First-principles data

Task: estimate the PBE+D3 result for Al_Si (site 2 of 2) in ordered Si0.75Ge0.25O2 [Cmmm] (substituted fraction x = 1/6).
Answer: computed widest DOS gap near the Fermi level EF 3.922 eV and computed energy separation between the highest filled and lowest empty states 0.000 eV

Task: estimate the rev-vdW-DF2 result for ZrSnSSe3 [P3m1] ((0001) biaxial strain, ε∥ = +2.4%).
Answer: computed widest DOS gap near the Fermi level EF 0.389 eV and computed energy separation between the highest filled and lowest empty states 0.389 eV

When undoped Pd3P2S8 (trigonal, P-3m1) is measured, the optical gap is 2.2 eV (approximate).
Q: What does DFT-PBE give for a neutral S-on-Pd antisite in Pd3P2S8 [P-3m1] (26-atom cell)?
A: The computed widest DOS gap near the Fermi level EF is 1.369 eV and the computed energy separation between the highest filled and lowest empty states is 1.369 eV.

Task: estimate the DFT-PBE result for InGaAl2N4 [P3m1].
Answer: computed widest DOS gap near the Fermi level EF 1.277 eV and computed energy separation between the highest filled and lowest empty states 1.277 eV

Q: What does HSE06@PBE give for a neutral O vacancy in MgAl2O4 spinel [Fd-3m] (28-atom cell)?
A: The computed widest DOS gap near the Fermi level EF is 3.491 eV and the computed energy separation between the highest filled and lowest empty states is 3.491 eV.

Task: estimate the PBE0@PBE result for Va_S[0] (site 2 of 3) in ordered CdS0.6Se0.4 [R3m] (30 atoms per supercell).
Answer: computed widest DOS gap near the Fermi level EF 2.289 eV and computed energy separation between the highest filled and lowest empty states 2.289 eV

Q: What does HSE03 give for Zn_Al in In2GaAlO6 [P-6m2] (substituted fraction x = 1/4)?
A: The computed widest DOS gap near the Fermi level EF is 2.614 eV, the computed energy separation between the highest filled and lowest empty states is 0.129 eV, the cell spin magnetic moment is 1 μ_B and the largest on-site spin moment is 0.204 μ_B.

Measurements on undoped In0.5Ga0.5P (alloy, F-43m) find a band gap of 1.9 eV (298 K, direct, random alloy (disordered Ga/In)).
Q: What does hybrid DFT (HSE06) give for P_In[0] in ordered In0.5Ga0.5P [P3m1] (36 atoms per supercell) (remark: doubtful)?
A: The computed widest DOS gap near the Fermi level EF is 0.719 eV.

Task: estimate the r2SCAN+D3(BJ)-ATM result for Va_Sr[0] in BaSrZrTiO6 [F-43m] (40 atoms per supercell).
Answer: computed widest DOS gap near the Fermi level EF 3.021 eV and computed energy separation between the highest filled and lowest empty states 0.000 eV

Measurements on W0.75Mo0.25S2 (alloy, P63/mmc) find an optical gap of 1.9 eV (1 layer, reflectance contrast at room temperature).
Task: estimate the GFN1-xTB (tight binding) result for ordered W0.75Mo0.25S2 [P-6m2] (remark: doubtful: it relaxed to a cell whose proportions differ from the given one's by over 8%).
Answer: computed widest DOS gap near the Fermi level EF 0.814 eV and computed energy separation between the highest filled and lowest empty states 0.814 eV

In the lab, Mg0.5Zn0.5O (alloy) shows a band gap of 4.5 eV (film).
Task: estimate the DFT-PBEsol result for Va_Mg[0] in ordered Mg0.5Zn0.5O [P3m1] (biaxially strained by +2% in the (0001) plane, cell of 36 atoms).
Answer: computed widest DOS gap near the Fermi level EF 1.825 eV and computed energy separation between the highest filled and lowest empty states 0.000 eV

Task: estimate the HSEsol result for a neutral Se vacancy (next to 3 Bi and 3 Sb) in a sheet of BiSbSe3 (35-atom cell).
Answer: computed widest DOS gap near the Fermi level EF 1.158 eV and computed energy separation between the highest filled and lowest empty states 1.158 eV